| Crystal | Symmetry | System | measured | Method | Remark | Result |
|---|---|---|---|---|---|---|
| CdZnSSe | Pmc21 | +2.4% uniaxial strain along [010] | - | DFT (PBEsol) | doubtful | mean high-frequency relative permittivity 7.016; long-wavelength refractive index n∞ averaged over polarisation directions 2.649 |
| Al3As2Sb | I-4m2 | +2% (001) biaxial strain, out-of-plane dimension fixed | - | DFT (PBE) | doubtful | mean high-frequency relative permittivity 11.00; long-wavelength refractive index n∞ averaged over polarisation directions 3.317 |
| zinc-blende GaP | F-43m | - | electronic permittivity 9.1 (300 K), refractive index 3.02 | PBE+D3(BJ) | - | mean high-frequency relative permittivity 10.31; long-wavelength refractive index n∞ averaged over polarisation directions 3.211; Δn (ne − no) 0.000 |
| ordered AlP0.5As0.25Sb0.25 | Amm2 | - | - | DFT (PBE) | doubtful | mean high-frequency relative permittivity 9.541; long-wavelength refractive index n∞ averaged over polarisation directions 3.089 |
| Cd2SSe | P3m1 | - | - | DFT (PBE) | doubtful | mean high-frequency relative permittivity 7.148 |
| potassium tetrabromopalladate(II) | P4/mmm | - | - | DFT (PBEsol) | doubtful | mean high-frequency relative permittivity 3.192; long-wavelength refractive index n∞ averaged over polarisation directions 1.787 |
| Al3PAsSb | Cm | +4.5% (001) biaxial strain, out-of-plane dimension fixed | - | DFT (PBEsol) | doubtful | mean high-frequency relative permittivity 10.93 |
| InGa4AlP6 | R3 | +1% (0001) biaxial strain | - | DFT (PBEsol) | doubtful | mean high-frequency relative permittivity 10.30; long-wavelength refractive index n∞ averaged over polarisation directions 3.209 |